Computed values

[MACE-MPA-0 (machine-learned potential)] ZrNbAlC (space group No. 164): bulk modulus = 138 GPa
[DFT (PBEsol)] Y₂Pd₄AlGa₃ (space group No. 38): bulk modulus = 112 GPa
[PET-OMAD-S (machine-learned potential)] TiSiC₂ (space group No. 115): bulk modulus = 184 GPa
[DFT (PBEsol)] Ca₃Sc₄O₉ (space group No. 148): bulk modulus = 144 GPa
[MACE-MPA-0 (machine-learned potential)] Ga₂SbS₄ (space group No. 87): bulk modulus = 15 GPa
[DFT (PBEsol)] Ga₄PAs₂Sb (space group No. 25): bulk modulus = 67 GPa
[MACE-MPA-0 (machine-learned potential)] V₂W₃C₅ (space group No. 38): bulk modulus = 408 GPa
[PET-OMAD-S (machine-learned potential)] Mg₃AsCl₃ (space group No. 221): bulk modulus = 55 GPa
[r2SCAN meta-GGA] CaMg2BiAs (space group P3m1): bulk modulus = 46 GPa
[DFT (PBEsol)] Zr₈SeS₃ (space group No. 44): bulk modulus = 125 GPa
[SevenNet-0 (machine-learned potential)] TaRh₄Al₅ (space group No. 123): bulk modulus = 202 GPa
[PET-OMAD-S (machine-learned potential)] rock-salt InP (space group Fm-3m): bulk modulus = 80 GPa [lab value: bulk modulus = 130 GPa (6-coordinate, high-pressure phase)]
[PET-OMAD-S (machine-learned potential)] Li₆H₅F (space group No. 12): bulk modulus = 48 GPa
[PET-MAD-S 1.6 (machine-learned potential)] Cu2InBTe2Se2 (space group P1): bulk modulus = 63 GPa
[MACE-MPA-0 (machine-learned potential)] Ba₄Hf₃TiO₁₂ (space group No. 38): bulk modulus = 145 GPa
[DFT (PBEsol)] Ga₃PAs₂ (space group No. 44): bulk modulus = 74 GPa
[HSE06 hybrid DFT] TaRh₂Al (space group No. 123): bulk modulus = 243 GPa
[DFT (PBEsol)] CaSn₃Te₄ (space group No. 221): bulk modulus = 47 GPa
[BLYP] K₃In₂Br₅ (space group No. 139): bulk modulus = 17 GPa
[BEEF-vdW] SrCaAuAs (space group No. 216): bulk modulus = 42 GPa
[SevenNet-0+D3(BJ) (machine-learned potential)] Be₂Sn₂P₃As (space group No. 5): bulk modulus = 76 GPa
[DFT (PBEsol)] BaMoO₄ (barium molybdate(VI)) (space group No. 63): bulk modulus = 40 GPa [lab value: BaMoO4 (scheelite, I41/a): bulk modulus = 56 GPa (high-pressure synchrotron powder X-ray diffraction)]
[PET-OMAD-S (machine-learned potential)] Ga₄S₄TeSe (space group No. 44): bulk modulus = 27 GPa
[DFT (PBEsol)] Mg₃Zn₄Se₇ (space group No. 146): bulk modulus = 57 GPa